Compound & Space group & System & Theory & Remark & Result & expt. \\
\hline
Y3ZrB8 & P6/mmm & - & GGA-PBE & - & DOS near E$_F$ (about ±0.4 eV) 0.266 states/eV per atom; E$_{mix}$ (ref. YB$_2$ and ZrB$_2$, both P6/mmm) 16.27 meV per atom & - \\
GaAl2PSb2 & Cm & - & PET-MAD-S 1.6 (machine-learned potential) & - & shear modulus (VRH average) 34.31 GPa; VRH-averaged elastic modulus E 86.15 GPa; Poisson's ratio (Hill) 0.256; Vickers hardness predicted by an empirical model 5.180 GPa; speed of sound (longitudinal, polycrystalline) 4.962 km s⁻¹; polycrystalline shear wave velocity 2.843 km s⁻¹ & - \\
Al$_3$NiPtRh & P4mm, tetragonal & - & r2SCAN meta-GGA & - & lowest ω$_{opt}$(Γ) (< 0 if imaginary) 83.44 cm^-1; ρ$_{ab}$ (phonon-limited, 300 K) 12.83 μΩ-cm; phonon-limited resistivity along the c axis at room temperature 12.68 μΩ-cm; EPC constant λ 0.432; electronic MFP λ$_e$ (T = 300 K) 16.32 nm & - \\
AlNiCuTa & P4mm, tetragonal & - & SevenNet-0 (machine-learned potential) & doubtful: it relaxed to a cell whose proportions differ from the given one's by over 8% & elastic stiffness constant C$_{44}$ 75.94 GPa; Poisson's ratio (Hill) 0.363 & - \\
GaAl$_2$N$_3$ & I4/mmm, tetragonal & - & GGA-PBEsol & - & computed band gap 2.6 eV & GaAl2N3 (alloy, P63mc): band gap = 4.87 eV (film, optical transmittance and reflectance) \\
IrO$_2$ & P4$_2$/mnm, tetragonal & - & r2SCAN meta-GGA & - & formation energy per atom -0.9 eV per atom & formation enthalpy = -242.7 kJ/mol (298.15 K) \\
AgAl3 & Pm-3m & - & PET-OMAD-S (machine-learned potential) & without LO-TO splitting & highest-frequency Γ mode without LO–TO splitting 274 cm^-1 & - \\
zinc-blende BeSe & - & at a pressure of 5 GPa & HSE06 hybrid DFT & - & computed band gap 3.3 eV & BeSe (F-43m) at ambient pressure: band gap = 4.0 eV \\
ZnCdS$_2$ & R3m, rhombohedral & - & PBE0@PBE & - & computed band gap 3.1 eV & - \\
AlRu$_2$Mo & Fm-3m, cubic & - & GGA-PBEsol & without LO-TO splitting & highest-frequency Γ mode without LO–TO splitting 319 cm^-1 & - \\
HfZrNb2N4 & P-6m2 & - & r2SCAN meta-GGA & - & DOS near E$_F$ (about ±0.2 eV) 0.370 states/eV per atom; shear modulus (VRH average) 168.6 GPa; VRH-averaged elastic modulus E 425.0 GPa; elastic stiffness constant C$_{11}$ 545.2 GPa; elastic stiffness constant C$_{12}$ 182.2 GPa; elastic stiffness constant C$_{13}$ 151.4 GPa & - \\
AlB2-type VB2 & P6/mmm & at 5 GPa & GGA-PBE & - & volume 8 Å^3/atom & VB2 (P6/mmm) at ambient pressure: volume = 7.93 Å³/atom (295 K, diffraction) \\